Calculations on orthorhombic ordered InP₀.₁₂₅As₀.₃₇₅Sb₀.₅ [Pmm2, No. 25] with PBEsol yield a bulk elastic modulus of 50 GPa.

With MEAM (force field), we obtain for trigonal Co₄FeNi [P3m1, No. 156] a bulk elastic modulus of 205 GPa.

With HSE06, we obtain for monoclinic AcLi₂RbSb₂ [C2/m, No. 12] a bulk elastic modulus of 25 GPa.

Calculations on monoclinic CN₃Ti₄ [P2/c, No. 13] with PBEsol yield a bulk elastic modulus of 291 GPa.

With PBEsol, we obtain for Nb4ZnSnC2 [P-6m2] a bulk elastic modulus of 174 GPa.

Measurements on KN3 (I4/mcm) find a bulk modulus of 18.6 GPa (powder, X-ray equation of state). Calculations on rhombohedral KN₃ [R3̄m, No. 166] with PET-OMat-S (machine-learned potential) yield a bulk elastic modulus of 16 GPa.

Calculations on orthorhombic Pd₃Ti₅V [Fmm2, No. 42] with MACE-MPA-0 (machine-learned potential) yield a bulk elastic modulus of 148 GPa.

Calculations on trigonal LiNaTe₂Zn [P3m1, No. 156] with PET-MAD-S 1.6+D3(BJ) (machine-learned potential) yield a bulk elastic modulus of 30 GPa.

Calculations on orthorhombic ordered Mg₀.₅Zn₀.₅Ag₂SiS₄ [Amm2, No. 38] with PET-MAD-S 1.6 (machine-learned potential) yield a bulk elastic modulus of 61 GPa.

With EAM (force field), we obtain for tetragonal Au₈Pt [I4/mmm, No. 139] a bulk elastic modulus of 166 GPa.

Calculations on orthorhombic Al₃Fe₆Hf₂Zr [Immm, No. 71] with PBEsol yield a bulk elastic modulus of 184 GPa.

With EAM (force field), we obtain for rhombohedral Ta₅W₃ [R32, No. 155] a bulk elastic modulus of 225 GPa.

With PBEsol, we obtain for Y4Si3GeO14 [P21] a bulk elastic modulus of 151 GPa.

Calculations on BiSb7P6Se2 [Cm] with PET-OMat-S (machine-learned potential) yield a bulk elastic modulus of 34 GPa.

With SevenNet-l3i5 (machine-learned potential), we obtain for Sc2GaAlAs4 [Amm2] a bulk elastic modulus of 52 GPa.

Calculations on hexagonal Au₂Bi₃ [P6₃/mmc, No. 194] with MACE-MPA-0 (machine-learned potential) yield a bulk elastic modulus of 61 GPa.

Calculations on monoclinic Ag₄CuLa₈Mg₂Zn [P2/m, No. 10] with PET-OMAD-S (machine-learned potential) yield a bulk elastic modulus of 49 GPa.

Calculations on monoclinic C₂N₂Ti₅V₃ [Cm, No. 8] with PET-OMat-S (machine-learned potential) yield a bulk elastic modulus of 206 GPa.

With SevenNet-l3i5 (machine-learned potential), we obtain for tetragonal Ag₅Mg₄Zr [P4/mmm, No. 123] a bulk elastic modulus of 72 GPa.

Calculations on tetragonal ordered Mg₀.₂₅Cd₀.₂₅Zn₀.₂₅Hg₀.₂₅S [I4̄, No. 82] with r2SCAN yield a bulk elastic modulus of 64 GPa.

Calculations on hexagonal BaGa₅ [P6/mmm, No. 191] with MACE-MPA-0 (machine-learned potential) yield a bulk elastic modulus of 40 GPa.

With MACE-MPA-0+D3(BJ) (machine-learned potential), we obtain for rhombohedral Ca₂Cl₂S [R3̄m, No. 166] a bulk elastic modulus of 24 GPa.

With HSE06, we obtain for Zr6RuSi2 [P-62m] a bulk elastic modulus of 131 GPa.

With PBEsol, we obtain for Ag4CuIn3 [P3m1] a bulk elastic modulus of 88 GPa.

With PBEsol, we obtain for rhombohedral AlCOY [R3̄m, No. 166] a bulk elastic modulus of 162 GPa.

Calculations on orthorhombic Ca₂GeO₄ [Fddd, No. 70] with PBEsol yield a bulk elastic modulus of 98 GPa.

With PET-OMat-S (machine-learned potential), we obtain for hexagonal CoPt₅ [P6̄2m, No. 189] a bulk elastic modulus of 228 GPa.

With PET-OMAD-S (machine-learned potential), we obtain for orthorhombic Ag₂Se₂SiTe₂Zn [Fmm2, No. 42] a bulk elastic modulus of 53 GPa.

With MACE-MPA-0 (machine-learned potential), we obtain for Cd3SnTe4 [Pm-3m] a bulk elastic modulus of 42 GPa.

With PBEsol, we obtain for monoclinic CdPbRb₄SnZn [Cm, No. 8] a bulk elastic modulus of 13 GPa.

With PET-OMat-S (machine-learned potential), we obtain for tetragonal Cu₄PtRh [P4/mmm, No. 123] a bulk elastic modulus of 172 GPa.

With r2SCAN, we obtain for orthorhombic Al₂BaS₂Se₂ [Cccm, No. 66] a bulk elastic modulus of 34 GPa.